Simulation summary

| crystal | symmetry | system | method | remark | result | measured |
|---|---|---|---|---|---|---|
| orthorhombic In2GaP3(100) | Imm2 | film 4.0 angstroms in thickness | HSE06@PBE | - | electron affinity χ 3.4 eV | - |
| wurtzite indium(III) nitride(10-10) | P6_3mc | film 6.1 angstroms in thickness | HSE | - | electron affinity χ 4.2 eV | InN (P63mc): electron affinity 5.8 eV (approximate value) |
| In2AlAs3 | P3m1 | (11-20) surface, 8.4 Å film | GGA-PBE | - | calculated E_g^dir 1.177 eV | - |
| monoclinic MoSeTe | Cm | 2D slab, 2 ML | PET-OMAD-S+D3(BJ) (machine-learned potential) | - | cleaving energy 1.0 J m-2 | - |
| monoclinic GaAl2PAs2 | Pm | neutral interstitial H, 24-atom cell, μ_i = μ_i(pure element) | PBE+D3(BJ) | doubtful: it includes the strain energy of another functional's geometry | ΔE_f 1.6 eV | - |
| body-centered tetragonal indium(001) | - | film 15.7 angstroms in thickness | r²SCAN | - | E_vac − E_F 4.0 eV | In (I4/mmm): work function 4.12 eV |
| zinc-blende tin carbide(110) | - | 3.6 Å slab, dangling bonds saturated with H | HSE06@PBE | - | electron affinity χ 1.6 eV | - |
| cubic Co3NiSi8 | Pm-3m | Al replacing Si, sublattice concentration 1/16 | revPBE | - | average DOS within approximately ±0.4 eV of the Fermi level 0.310 states/eV per atom | - |
| triclinic ordered Hf0.75Ti0.25C | P-1 | - | GGA-PBEsol | - | average DOS within approximately ±0.4 eV of the Fermi level 0.154 states/eV per atom | - |
| monoclinic ordered In0.2Ga0.4Al0.4As(010) | Cm | film 6.2 angstroms in thickness | GGA-PBE | - | electron affinity χ 4.7 eV | - |
| Mo2SSe2Te | P3m1 | under +1.6% of biaxial strain in the (0001) plane | PBE+D3(BJ) | - | lattice parameter a 3.349 angstrom; c-axis lattice parameter 12.74 angstrom | - |
| cubic rhenium trioxide | - | Cl replacing O, sublattice concentration 1/24 | r²SCAN | doubtful | average DOS within approximately ±0.4 eV of the Fermi level 0.281 states/eV per atom | - |
| rhombohedral ordered MgS0.5Se0.5 | R3m | In replacing Mg (next to 3 S and 1 Se), sublattice concentration 1/14 | LAK | - | net spin magnetisation per cell 1 Bohr magnetons; largest local spin magnetic moment μ_spin 0.275 Bohr magnetons | - |
| B2 CoAl | Pm-3m | (110) surface, 8.1 Å film | r²SCAN | - | E_vac − E_F 4.9 eV | - |
| Cd3Zn2S3TeSe | P1 | - | PET-OMAD-S (machine-learned potential) | - | heat of formation -0.6 eV per atom | - |
| monoclinic ordered ZrMo0.5W0.5O5 | Cm | - | GGA-PBEsol | - | lattice parameter a 7.814 angstrom; unit-cell parameter b 7.542 angstrom; c-axis lattice parameter 7.126 angstrom; ∠(a, c) of the conventional cell 115.1 ° | - |